YAgS2 [P2/m] by r²SCAN (remark: without LO-TO splitting) → highest zone-center phonon frequency 318 cm-1
CdCaH2O2F2 [Pm] by LDA (remark: doubtful) → hole mass (harmonic mean over directions) 2.129 m_e
YCuMnGe2 [I-4m2] by HISS → elastic constant C13 59.68 GPa, elastic constant C33 158.0 GPa, elastic constant C44 52.99 GPa, largest spin moment on one atom 4.215 μB, Poisson's ratio (Hill average) 0.255, longitudinal speed of sound in a polycrystal 4.968 km/s
ZnGaInO4 [R3m] by PBEsol (remark: without LO-TO splitting) → highest zone-center phonon frequency 626 cm-1
ordered Mg0.75Cd0.25S0.25Se0.25Te0.5 [Cm] by PBEsol (remark: without LO-TO splitting) → highest zone-center phonon frequency 308 cm-1
ZnK2Cl4 [I4/mmm] by PBEsol → volume 26.1 Å³/atom; vs experiment: ZnK2Cl4 (Pna21): volume = 28.69 Å³/atom (diffraction)
TiSnO3 [P21/m], +2.4% (010) biaxial strain, out-of-plane dimension fixed by r²SCAN+rVV10 → lowest optical phonon at the zone centre (negative if imaginary) 57.81 cm⁻¹
BiBaPO6 [P312] by MS-PBEl (remark: doubtful) → hole mass (harmonic mean over directions) 5.466 m_e
Cu2SiO4 [I-42d], +0.8% isotropic strain within the (001) plane by HSE06 → net magnetic moment 0.29 μB/atom
GaSrB2S6 [R-3] by PBEsol → density of states within about 0.4 eV of the Fermi level 0.620 states/eV per atom, elastic constant C11 58.87 GPa, elastic constant C12 62.92 GPa, elastic constant C13 40.24 GPa, elastic constant C33 59.56 GPa, elastic constant C44 13.12 GPa
MgBe4Se4Te [Imm2] by PBEsol (remark: without LO-TO splitting) → highest zone-center phonon frequency 565 cm-1
SiC [P-6m2], at 4 GPa by r²SCAN+rVV10 → theoretical smallest direct gap 2.057 eV; vs experiment: SiC (3C, F-43m) at ambient pressure: smallest direct gap = 6.0 eV (298 K)
Pd3Sr2 [Immm] by r²SCAN → bulk modulus 67 GPa
Hf3SnS8 [P2] by PBEsol → bulk modulus 78 GPa
NbIrCoAl [F-43m] by PBEsol → net magnetic moment 0.49 μB/atom
Lu3MgO [Pm-3m] by r²SCAN → formation energy -1.23 eV/atom
Cs4OBrI [I4mm] by HSE06 → formation energy -1.47 eV/atom
MgCa2Sr2Ba [I-4m2] by PBEsol → longitudinal speed of sound in a polycrystal 3.121 km/s, transverse speed of sound in a polycrystal 1.746 km/s, elastic Debye temperature 164.1 K
Ag3CuNi [Cm] by EAM (force field) → volume 15.2 Å³/atom
Ba2GeAl [R3m] by PET-OMAD-S (machine-learned potential) → volume 37.0 Å³/atom
Rh2IrTi3 [P4/mmm] by LDA → density of states within about 0.2 eV of the Fermi level 1.150 states/eV per atom
AgSn2 [Fm-3m] by r²SCAN+SOC (remark: doubtful) → density of states within about 0.2 eV of the Fermi level 0.488 states/eV per atom, mean Fermi velocity 10.60 10⁵ m/s
WNbCN [Pm] by r²SCAN → density of states within about 0.2 eV of the Fermi level 0.098 states/eV per atom
Al2B2PAs3 [Cm] by r²SCAN+D4 (remark: doubtful: it includes the strain energy of another functional's geometry) → formation energy -0.18 eV/atom